La2MgO4 (P42/ncm); r2SCAN; ε_s 28
Li2TiN2 (P-3m1); r2SCAN; ε_s 156
LaGaN2 (I-42d); r2SCAN+rVV10; ε_s 27
PbLa2S4 (P2221); r2SCAN+rVV10; ε_s 52
Cs2ZnF4 (Pnma); r2SCAN; ε_s 10
Cs2LiSbS4 (I-42m); r2SCAN+rVV10; ε_s 7
AlTaO4 (P3121); r2SCAN+rVV10; ε_s 5
CsAlS2 (C2/c); r2SCAN+rVV10; ε_s 6
K2TeSe2 (Cmc21); r2SCAN+rVV10; ε_s 13
Li3Al3(BO3)4 (I-43d); PBEsol; ε_s 5
Na2ScIO6 (R-3); r2SCAN; ε_s 20
TaO2F (Cc); r2SCAN; ε_s 44; vs lab value: TaO2F (alloy, Pm-3m): static permittivity = 60 (film, impedance analyser)